Calculated properties

formula	symmetry	case	method	remark	result	experiment
hcp La	P63/mmc	-2.25% biaxial strain in the (10-10) plane	revTPSS	doubtful	mean Fermi velocity ⟨vF⟩ 3.083 10⁵ m/s	-
K2PdF4	P4/mmm	-	PET-MAD-S 1.6 (machine-learned potential)	-	heat of formation -2.4 eV atom⁻¹	-
AsB2Sb	R3m, no. 160	-	GGA-PBEsol	-	volume per atom 16 A^3/atom	-
ordered Hf0.5Ti0.5C	P4/mmm, no. 123	-	r2SCAN meta-GGA	doubtful: it includes the strain energy of another functional's geometry	enthalpy of mixing ΔH_mix from the Fm-3m end members TiC and HfC 62.63 meV atom⁻¹	-
Pb3S4Y	Pm-3m, no. 221	-	PET-OMAD-S (machine-learned potential)	-	shear sound speed (polycrystalline) 1.710 km s⁻¹; θD from elastic constants 197.4 K	-
In4P3As	P-4m2	-	DFT-LDA	doubtful: it includes the strain energy of another functional's geometry	heat of formation -0.2 eV atom⁻¹	-
HfPtSi	F-43m, no. 216	(001) in-plane biaxial strain of +1.2%	GGA-PBEsol	-	polycrystalline Poisson's ratio ν (Hill average) 0.317; longitudinal wave speed cL in a polycrystal 4.645 km s⁻¹; shear sound speed (polycrystalline) 2.403 km s⁻¹; θD from elastic constants 302.5 K	-
rock-salt zirconium(III) nitride	-	-	GGA-PBEsol	-	unit-cell edge length a 4.555 angstrom; D_calc 7.397 g/cm³; average nearest-neighbor distance ⟨dNN⟩ 2.277 angstrom; average distance from Zr to its 6 nearest neighbors 2.277 angstrom	a = 4.56 Å (cubic, 298 K), density = 7.32 g/cm³ (cubic, 293 K)
antiperovskite potassium auride oxide	-	-1.5% biaxial strain in (001), no Poisson relaxation	PBEsol+D3	doubtful	CBM effective mass 0.29 m0	-
Cs2TeI6	Fm-3m	at 1 GPa	WC	-	calculated smallest valence-to-conduction band gap at the same k-point 1.465 eV	-
TaN	I41md	-	GGA-PBEsol	-	D_calc 15.19 g/cm³; average nearest-neighbor distance ⟨dNN⟩ 2.207 angstrom; unit-cell edge length a 2.890 angstrom; unit-cell parameter c 10.20 angstrom; N-site bond length averaged over the 6 nearest neighbours 2.220 angstrom	TaN (ε, hexagonal, P-62m): density = 14.3 g/cm³
4H-zinc monosulfide	P6_3mc, no. 186	-	GGA-PBEsol	-	CBM effective mass 0.17 m0	ZnS (hexagonal (C6v)): electron mass = 0.28 m_e (single crystal)
ordered Hg0.5Zn0.5Se	P3m1, no. 156	-	GGA-PBEsol	-	heat of formation -0.4 eV atom⁻¹	-
TiMoVC2	R3m	-	r2SCAN meta-GGA	-	heat of formation -0.6 eV atom⁻¹	-
Mg2FeH6	Fm-3m	-	r2SCAN meta-GGA	-	volume per atom 7 A^3/atom	volume = 7.38 Å³/atom (diffraction)
OSr2Te	P4/mmm, no. 123	-	DFT-LDA	-	volume per atom 27 A^3/atom	-
stishovite (SiO2)	P42/mnm	-	GW (G₀W₀@PBE)	-	calculated smallest valence-to-conduction band gap at the same k-point 8.218 eV	optical gap = 8.75 eV (single crystal, 290 K, optical absorption threshold)
B8HfTa3	P6/mmm, no. 191	-	PET-OMAD-S (machine-learned potential)	-	volume per atom 9 A^3/atom	-
HgSe2TeZn2	P3m1, no. 156	-	GGA-PBE	-	single-crystal elastic constant C44 17.80 GPa; polycrystalline Poisson's ratio ν (Hill average) 0.314; longitudinal wave speed cL in a polycrystal 3.444 km s⁻¹; shear sound speed (polycrystalline) 1.794 km s⁻¹; θD from elastic constants 197.4 K	-
Nb (columbium)	Im-3m, no. 229	-	GGA-PBEsol	-	DOS near EF (about ±0.2 eV) 1.468 states/eV per atom; mean Fermi velocity ⟨vF⟩ 5.773 10⁵ m/s; Voigt–Reuss–Hill shear modulus 29.67 GPa; VRH Young's modulus 84.47 GPa; single-crystal elastic constant C11 265.4 GPa; single-crystal elastic constant C12 143.2 GPa	shear modulus = 39 GPa (bcc), Young's modulus = 104.9 GPa (bcc, polycrystal, 298 K), C11 = 245 GPa (bcc), C12 = 135 GPa (single crystal, 300 K)
zinc-blende cadmium(II) telluride	-	(001) in-plane biaxial strain of -1%	GW (G₀W₀@PBEsol)	-	calculated electronic band gap 1.3 eV	unstrained CdTe (F-43m): band gap = 1.56 eV (0 K)
Cl3FLi4	Pm-3m, no. 221	-	DFT-LDA	-	volume per atom 14 A^3/atom	-
C2SiW	P-4m2, no. 115	same cell size and shape as TiSiC2	r2SCAN meta-GGA	-	DOS near EF (about ±0.2 eV) 0.432 states/eV per atom	-
hexagonal lanthanum oxysulphide	-	(0001) in-plane biaxial strain of +4.5%	PW91	-	CBM effective mass 1.01 m0	-